Calculated properties

## Hf2SiAs3 (P-4m2)
r2SCAN results
phonon-limited resistivity at 300 K: 32.5 μΩ cm

## CuPdAs (P4/nmm)
SOGGA11 results
volume: 15.5 Å³ per atom

## SrPdBr6 (R-3)
PBEsol+DMFT results
largest lasting moment of a d shell in the paramagnet: 0.000 μB
largest instantaneous moment of a d shell: 1.010 μB

## RbK2TaSe4 (I-42m)
revPBE0 results
calculated band gap: 3.80 eV

## RbYIn2I6 (R3)
SevenNet-0 (machine-learned potential) results
elastic constant C44: 2.72 GPa
Poisson's ratio (Hill average): 0.414
longitudinal speed of sound in a polycrystal: 1.803 km/s
transverse speed of sound in a polycrystal: 0.689 km/s
elastic Debye temperature: 62.74 K

## Ba3Sb2O8 (R-3m), +2.4% biaxial strain parallel to (0001), zero out-of-plane strain
HSE06 results
mean distance to the nearest neighbour: 2.047 Å
shortest distance from Sb to its first shell of neighbours: 1.865 Å
longest distance from Sb to its first shell of neighbours: 1.883 Å

## LiBiOSe (P4/nmm), (001) biaxial strain, ε = -2.25%
PBEsol results
energy relative to the unstrained cell: 8.768 meV/atom
mean in-plane stress, positive in tension: -3.687 GPa

## PtNO2F6 (Cmmm)
r2SCAN results
density of states within about 0.2 eV of the Fermi level: 0.540 states/eV per atom
spin polarisation near the Fermi level: -93.75 %
largest spin moment on one atom: 0.424 μB

## SnWMoS6 (Cm), +2% strain along [010], no Poisson relaxation
MACE-MPA-0+D3(BJ) (machine-learned potential) results
lowest optical phonon at the zone centre (negative if imaginary): 44.82 cm⁻¹

## Ti3Al (P63/mmc)
HSEsol results
calculated band gap: 0.00 eV
lab value: band gap = 0 eV (metallic, no gap)

## tungsten disilicide (Fddd)
HSE06 results
density of states within about 0.2 eV of the Fermi level: 0.160 states/eV per atom

## ordered Sn0.25Ge0.625Si0.125 (R3m)
PET-MAD-S 1.6 (machine-learned potential) results
remark: without LO-TO splitting
highest zone-center phonon: 353 cm⁻¹

## Si3CSn2 (Imm2)
HSE12 results
calculated band gap: 0.00 eV

## SnSi2 (P3m1), +3.6% biaxial strain parallel to (0001), zero out-of-plane strain
HSE06 results
calculated band gap: 0.38 eV

## Nb4VRu (P4/mmm)
HSE12s results
density of states within about 0.2 eV of the Fermi level: 0.744 states/eV per atom

## Na3OI (Pm-3m)
PBEsol results
calculated smallest direct gap: 2.074 eV

## ordered Ge0.125Si0.875 (I-42m)
r2SCAN results
lattice constant a: 5.465 Å
lattice constant c: 10.93 Å
density: 2.739 g/cm³
mean distance to the nearest neighbour: 2.359 Å

## ordered Hf0.75Ti0.25P (P3m1), 2.5 GPa
r2SCAN-L results
volume: 17.1 Å³ per atom

## MgScTiCSn (Pmmm), +2.25% uniaxial strain along [010], other dimensions held
HSE06 results
density of states within about 0.2 eV of the Fermi level: 0.396 states/eV per atom
energy relative to the unstrained cell: 5.019 meV/atom
uniaxial stress, positive in tension: 4.161 GPa

## BeCd3Te4 (Pmm2)
HSE06 results
calculated smallest direct gap: 1.907 eV

## Li6PO5F (F-43m)
PBEsol results
remark: without LO-TO splitting
highest zone-center phonon: 1029 cm⁻¹

## Sn4PbGeSi2 (Cm)
HSE06 results
calculated band gap: 0.00 eV

## La3AsP (C2/m)
r2SCAN results
mean distance from P to its 6 nearest neighbours: 2.986 Å
mean distance from As to its 6 nearest neighbours: 3.028 Å

## MgCd2HgSe4 (I-42m), -1.2% biaxial strain in the (001) plane
PET-MAD-S 1.6 (machine-learned potential) results
lowest optical phonon at the zone centre (negative if imaginary): 33.17 cm⁻¹

## Fe2CoPtNi2 (P4mm)
PBEsol+SOC results
density of states within about 0.2 eV of the Fermi level: 0.980 states/eV per atom
largest spin moment on one atom: 2.693 μB
largest orbital moment on one atom, in size: 0.070 μB

## wurtzite boron phosphide, ε_[11-20] = +3%, uniaxial
GFN1-xTB (tight binding) results
calculated smallest direct gap: 2.338 eV
lab value: BP (F-43m): smallest direct gap = 4.25 eV (film, photo- and electroreflectance)

## CsH2N (Cm)
HISS+SOC results
volume: 19.1 Å³ per atom

## Rb2MnCl5Br (I4mm)
r2SCAN results
magnetic moment: 0.33 μB per atom

## chalcopyrite silver aluminum telluride, ε_[110] = +1.6%, uniaxial
PBEsol results
energy relative to the unstrained cell: 1.146 meV/atom
uniaxial stress, positive in tension: 0.768 GPa

## TiAgAl (P6_3/mmc), lattice fixed to that of TiPdAl
HSE06 results
density of states within about 0.2 eV of the Fermi level: 0.662 states/eV per atom

## ScGa6AlN8 (P-42m)
PBEsol results
electron effective mass: 0.23 electron masses

## ordered Ta0.5Nb2.5In (I4/mmm)
WC results
volume: 18.4 Å³ per atom